Formula  Space group  Case  Theory  Calculated E$_{gap}$ [eV]  experiment
TcBa$_4$O$_6$  No. 167  -  r2SCAN meta-GGA  1.83  -
IrCa$_2$  No. 227  -  HSE06 hybrid DFT  0.00  -
spinel ZnGa2O4  Fd-3m  -  G0W0 with spin-orbit coupling  4.98  -
tetragonal AlTiO3F  P42/m  -  HSE06 hybrid DFT  4.01  -
ordered CuIn$_{0.5}$Ga$_{2.5}$As$_2$S$_2$  No. 115  -  HSE06 with spin-orbit coupling  1.12  -
Y$_8$AgSc$_7$O$_{32}$  No. 8  -  HSE06 hybrid DFT  1.10  -
Ga$_2$ZnSiN$_4$  No. 31  -  HSE06 hybrid DFT  4.14  -
CuBS$_2$  No. 33  -  HSE06 hybrid DFT  2.90  CuBS2 (I-42d): band gap 3.61 eV (powder, UV-Vis diffuse reflectance)
HgCu$_2$GeTe$_4$  No. 11  -  r²SCAN+rVV10  0.00  -
CdMgSr$_3$Sb$_2$Te$_2$  No. 156  -  G0W0 with spin-orbit coupling  1.66  -
zinc blende gallium(III) antimonide  -  start: HSE06  GW (G0W0 from HSE06)  1.08  band gap 0.75 eV (zincblende, 300 K, direct)
magnesium ditantalate (MgTa$_2$O$_6$)  No. 60  -  r2SCAN meta-GGA  3.67  MgTa2O6 (P42/mnm): optical gap 4.28 eV (at an unstated temperature, from the absorption edge in transmission, on a single crystal)